* protonated Si-containing GaPO4 with the ATS framework: our DFT code (PBE-D4) binding energy of NH3 124 kJ/mol, binding energy of H2O 67.6 kJ/mol, binding energy of PH3 46.6 kJ/mol, PLD 5.9 Å
* trigonal TlHf2Te4 (P-3m1): r²SCAN+rVV10 ΔH_f -0.83 eV per atom
* Mo5B2Sb (I4/mcm), (001) surface: r²SCAN+rVV10 electron work function 4.55 eV
* 4H-SiC sample with 10^20.7 aluminum impurity atoms per cubic centimeter, grown at an anion share of 1 and a temperature of 2200 °C: VASP (PBEsol) log₁₀ of the free-hole density n_h in cm⁻³ 20.70, thermal ionisation energy of the acceptor 0.160 eV, common logarithm of the solubility per cubic centimeter 20.70, supersaturation of the dopant -0.00406 eV
* triclinic LiAu(IO3)4 (P-1): DFT-r2SCAN V/N 15.2 A^3/atom
* trigonal Eu2NF2 (P-3m1): DFT-r2SCAN V/N 15.8 A^3/atom
* triclinic LiAlS2 (lithium aluminum disulfide) (P1): DFT-HSE06 calculated band gap 4.24 eV
* Si: silicon with 1 B added and 3 Si removed, in charge state −2, structure 22a4dc: our DFT code (PBEsol) energy difference ΔE with respect to the starting configuration 0.02 eV
* tetragonal BaTh3Au2 (P4/mmm): DFT-r2SCAN calculated band gap 0.00 eV
* orthorhombic KHF2 (potassium hydrogen difluoride) (Pnnm): DFT-r2SCAN V/N 16.1 A^3/atom [experimental value: KHF2 (I4/mcm): volume 13.68 Å³/atom (diffraction)]
* orthorhombic Ca2Rh5B4 (Fmmm): DFT-r2SCAN ρ_calc 7.08 g/cc, ΔE vs. competing phases 4 meV/atom, E_coh per atom 5.80 eV per atom, DOS at E_F 0.38 per eV per atom
* tetragonal EuAg5Cd (I-4m2): DFT-r2SCAN magnetic moment per atom 1.03 Bohr magnetons per atom
* PaC (Fm-3m), (100) surface: r²SCAN+rVV10 surface energy per unit area 1.67 J m⁻²
* 10% CdTe-alloyed ZnTe:As (N_As = 10^16.6 cm⁻³, T_growth = 500 °C, anion share = 0.5): HSE (33% exact exchange) defect energies in mass action (remark: an upper limit) log10(compensating charge concentration [cm^-3]) 12
* Pt on H on 2-plane Si on GaAs(110): our DFT code (r²SCAN) Schottky barrier height for electrons 1.03 eV
* α-boron: DFT-r2SCAN ρ_calc 2.48 g/cc, ΔE vs. competing phases 0 meV/atom, E_coh per atom 6.19 eV per atom [experimental value: B (phase not stated): cohesive energy 560 kJ/mol (atomisation enthalpy at 298 K); B (α, R-3m): density 2.46 g/cm³ (298 K)]